Calculated properties

[PBEsol] SrMgAl₄ (#191): calculated E_gap = 0.0 eV
[PBEsol+DMFT] B2 iron monosilicide, pressurized to 9 GPa: calculated E_gap = 0.0 eV; vs lab value: FeSi (cubic, P213) at ambient pressure: band gap = 0.06 eV (single crystal, electrical resistivity)